DFT results

We ran HSE06 on Mo2YCsO8 (P2/c) and found that its calculated VBM–CBM gap is 5.17 eV.
When GaGe3Te (R-3m) is calculated with r²SCAN+D4, the magnetic moment per atom is 0.00 μ_B/atom.
We ran r2SCAN on TiPt3 (I4/mmm) and found that its atomic volume is 15.2 Å³ per atom. Measurements on TiPt3 (P-3m1) find a volume of 14.61 Å³/atom (diffraction).
When LaBi3O4S2 (P21) is calculated with r2SCAN, the atomic volume is 18.3 Å³ per atom.
We ran r2SCAN on MgTeO4 (P21/c) and found that its mass density is 5.36 g/cm3, its energy relative to competing phases is -62 meV atom⁻¹ and its cohesive energy of the solid is 4.33 eV atom⁻¹.
We ran r2SCAN on YLaCF (R3m) and found that its mass density is 6.04 g/cm3, its energy relative to competing phases is 69 meV atom⁻¹, its cohesive energy of the solid is 5.84 eV atom⁻¹ and its DOS at the Fermi level is 0.38 per eV per atom.
When In4Ti3 (I4/mmm) is calculated with r2SCAN, the heat of formation is -0.17 eV atom⁻¹.
We ran HSE06+D3 on Na2(NH2)Br (Cmm2) and found that its calculated VBM–CBM gap is 4.10 eV.